DFT results

formula; space group; case; functional; remark; result; lab value
cubic SrSi2; -; -; PET-MAD-S 1.6 (machine-learned potential); -; "longitudinal speed of sound in a polycrystal 5.255 km/s; transverse speed of sound in a polycrystal 2.725 km/s; elastic Debye temperature 318.1 K"; Debye temperature 380 K (polycrystal, from elastic constants, quoted from Hashimoto et al.)
Sc2AlAs3(001) surface; #71; t_film = 17.2 Å; GGA-PBE; -; density of states within about 0.2 eV of the Fermi level 0.175 states/eV per atom; -
GaAlP2; P3m1; (11-20) surface, 9.6 Å film; GGA-PBEsol; -; surface energy 0.84 J/m²; -
orthorhombic MnCoSi; #62; -; LDA; -; "density of states within about 0.4 eV of the Fermi level 0.769 states/eV per atom; spin polarisation near the Fermi level -18.91 %; largest spin moment on one atom 2.812 μB"; ordered moment 2.6 μB (for Mn, at 4.2 K, by neutron diffraction)
Hf2SSe2Te; #156; -; r²SCAN+D3(BJ); -; "lattice constant a 3.759 Å; lattice constant c 12.58 Å"; -
YTaO4; #4; -; GGA-PBE; -; "lattice constant a 5.199 Å; lattice constant b 5.219 Å; lattice constant c 5.427 Å"; -
Zr2AlC MAX phase; -; phosphorus dopant on a carbon site, substituted fraction x = 1/8; LDA; doubtful: it includes the strain energy of another functional's geometry; substitution energy -0.08 eV; -
L12 MnPt3(111) surface; -; t_film = 6.8 Å; r²SCAN; doubtful: it includes the strain energy of another functional's geometry; surface energy 1.81 J/m²; -